{"compound": "YH2Cl", "space_group": "P6/mmm", "method": "PET-OMAD-S (machine-learned potential)", "lowest optical phonon at the zone centre (negative if imaginary) [cm⁻¹]": 27.46}
{"compound": "monoclinic chromium iron cobalt nitride CrFeCo2N4", "space_group": "Cm, No. 8", "system": "ε_biax = -1.5% in the (001) plane", "method": "DFT-r2SCAN", "volume [Å³/atom]": 9}
{"compound": "rhombohedral hafnium zirconium titanium oxide Hf2ZrTiO8", "space_group": "R3m, No. 160", "method": "r2SCAN+D3(BJ)-ATM", "hole mass (harmonic mean over directions) [m_e]": 0.745}
{"compound": "rhombohedral Ag2Co3 intermetallic", "space_group": "R-3m, No. 166", "method": "MACE-MPA-0 (machine-learned potential)", "formation energy [eV/atom]": 0.3}
{"compound": "rhombohedral tantalum antimonide Ta3Sb2", "space_group": "R-3m, No. 166", "method": "DFT (LDA)", "density of states within about 0.2 eV of the Fermi level [states/eV per atom]": 0.599}
{"compound": "orthorhombic Cd2SeTe", "space_group": "Pmn21, No. 31", "system": "[001], [100] shear strain component = +4.5%", "method": "DFT-r2SCAN", "mean distance to the nearest neighbour [Å]": 2.702, "shortest distance from Te to its first shell of neighbours [Å]": 2.809, "longest distance from Te to its first shell of neighbours [Å]": 2.834}
{"compound": "HfGeO4", "space_group": "Cmmm", "method": "DFT-PBE", "density [g/cm³]": 7.743, "mean distance to the nearest neighbour [Å]": 1.959, "lattice constant a [Å]": 6.564, "lattice constant b [Å]": 6.700, "lattice constant c [Å]": 3.074}
{"compound": "InGa3TeSe3", "space_group": "P3m1", "method": "PBE+D3(BJ)", "shear modulus (Hill average) [GPa]": 17.45, "Young's modulus (Hill average) [GPa]": 43.43, "elastic constant C11 [GPa]": 76.60, "elastic constant C12 [GPa]": 21.24, "elastic constant C13 [GPa]": 11.78}
{"compound": "monoclinic ScLuSi2O7", "space_group": "C2, No. 5", "method": "DFT-PBE", "mean electronic relative permittivity": 3.416, "long-wavelength refractive index (mean over directions)": 1.848}
{"compound": "tetragonal barium hafnium zirconium oxide Ba2HfZrO6", "space_group": "P4/mmm, No. 123", "system": "uniaxial strain ∥ [100]: +3%", "method": "HSE06@PBE", "calculated band gap [eV]": 4.9}
{"compound": "monoclinic PdNi7 intermetallic", "space_group": "P2/m, No. 10", "system": "ε_biax = +1.5% in the (001) plane", "method": "DFT (LDA)", "calculated band gap [eV]": 0.0}
{"compound": "InScN2", "space_group": "P-4m2", "system": "+1% biaxial strain in the (001) plane", "method": "GW (G₀W₀@PBE)", "calculated smallest direct gap [eV]": 2.715}
{"compound": "PtAg3", "space_group": "Pm-3m", "method": "DFT-PBE", "bulk modulus [GPa]": 122}
{"compound": "orthorhombic HoCoIn intermetallic", "space_group": "Pnma, No. 62", "method": "DFT-PBE", "formation energy [eV/atom]": -0.3}
{"compound": "trigonal CSi3O8", "space_group": "P3m1, No. 156", "method": "SCAN", "electron effective mass [m_e]": 0.59}
{"compound": "rhombohedral lead zirconium titanium oxide Pb2ZrTiO6", "space_group": "R3m, No. 160", "method": "DFT-PBEsol", "lattice constant a [Å]": 5.707, "lattice constant c [Å]": 14.17, "density [g/cm³]": 8.097, "mean distance to the nearest neighbour [Å]": 2.057, "shortest distance from O to its first shell of neighbours [Å]": 1.892, "longest distance from O to its first shell of neighbours [Å]": 2.061}
{"compound": "tetragonal RhPt intermetallic", "space_group": "P4/mmm, No. 123", "system": "ε_biax = -0.8% in the (110) plane", "method": "optB88-vdW", "density of states within about 0.2 eV of the Fermi level [states/eV per atom]": 1.853, "energy relative to the unstrained cell [meV/atom]": 1.442, "mean in-plane stress, positive in tension [GPa]": -2.563}
{"compound": "monoclinic Nb2Ta2AsP3", "space_group": "Cm, No. 8", "system": "ε_biax = +2.4% in the (010) plane", "method": "DFT-PBEsol", "lattice constant a [Å]": 12.12, "lattice constant b [Å]": 3.273, "lattice constant c [Å]": 6.870, "density [g/cm³]": 9.090, "mean distance to the nearest neighbour [Å]": 2.542, "shortest distance from Nb to its first shell of neighbours [Å]": 2.540}
{"compound": "monoclinic SiO2", "space_group": "C2, No. 5", "method": "DFT-r2SCAN", "formation energy [eV/atom]": -3.0, "measured": "SiO2 (P3121): formation enthalpy -3.147 eV/atom (298 K, Kubaschewski thermochemical tables)"}
{"compound": "hexagonal manganese iron germanide MnFeGe", "space_group": "P63/mmc, No. 194", "system": "+1% biaxial (0001) strain at constant perpendicular cell length", "method": "LAK", "magnetic moment [μB/atom]": 1.9}
{"compound": "cubic nickel germanide NiGe", "space_group": "P213, No. 198", "method": "SevenNet-0 (machine-learned potential)", "volume [Å³/atom]": 13, "measured": "NiGe (Pnma): volume 13.40 Å³/atom (diffraction)"}
{"compound": "Nb3W3C4", "space_group": "P4mm", "system": "at 2.5 GPa", "method": "DFT-r2SCAN", "lattice constant a [Å]": 3.116, "lattice constant c [Å]": 12.48, "density [g/cm³]": 12.03, "mean distance to the nearest neighbour [Å]": 2.124, "mean distance from the W site to its first shell of neighbours [Å]": 2.159}
{"compound": "GaAlAs2", "space_group": "Cm", "system": "-1.5% uniaxial strain along [100]", "method": "DFT-PBEsol", "energy relative to the unstrained cell [meV/atom]": 2.034, "uniaxial stress, positive in tension [GPa]": -1.872}
{"compound": "monoclinic lithium gallium sulfide LiGaS2", "space_group": "Cm, No. 8", "method": "HSE06@PBE", "calculated band gap [eV]": 1.7, "measured": "LiGaS2 (orthorhombic Pna21): band gap 4.15 eV (single crystal, optical absorption)"}
{"compound": "hexagonal ZnGeN2", "space_group": "P-6m2, No. 187", "method": "rev-vdW-DF2", "density of states within about 0.2 eV of the Fermi level [states/eV per atom]": 0.372}
{"compound": "hexagonal copper indium oxide Cu2In2O5", "space_group": "P63/mmc, No. 194", "method": "DFT-PBE", "volume [Å³/atom]": 13, "measured": "Cu2In2O5 (Pna21): volume 11.85 Å³/atom (diffraction)"}
{"compound": "tetragonal Gd2SbO2", "space_group": "I4/mmm, No. 139", "method": "DFT-PBEsol", "magnetic moment [μB/atom]": 2.8}
{"compound": "Ag2TiWS6", "space_group": "R3", "system": "on the lattice of Ag2HfWS6", "method": "DFT-PBE", "mean distance to the nearest neighbour [Å]": 2.332, "mean distance from the Ti site to its 6 nearest neighbours [Å]": 2.541}
{"compound": "tetragonal VCuOTe", "space_group": "P4/nmm, No. 129", "system": "ε_biax = -0.5% in the (001) plane", "method": "MACE-MPA-0 (machine-learned potential)", "volume [Å³/atom]": 17}
{"compound": "rhombohedral lanthanum yttrium oxide La4Y2O9", "space_group": "R3, No. 146", "system": "ε_biax = +0.5% in the (0001) plane", "method": "MACE-MPA-0 (machine-learned potential)", "volume [Å³/atom]": 16}
{"compound": "tetragonal In2NSb", "space_group": "P-4m2, No. 115", "method": "DFT-PBE", "remark": "doubtful", "density of states within about 0.2 eV of the Fermi level [states/eV per atom]": 0.396, "mean Fermi velocity [10⁵ m/s]": 5.446}
{"compound": "monoclinic lutetium aluminum oxide LuAlO3", "space_group": "C2/m, No. 12", "method": "DFT-PBE", "mean distance from the Lu site to its 6 nearest neighbours [Å]": 2.250}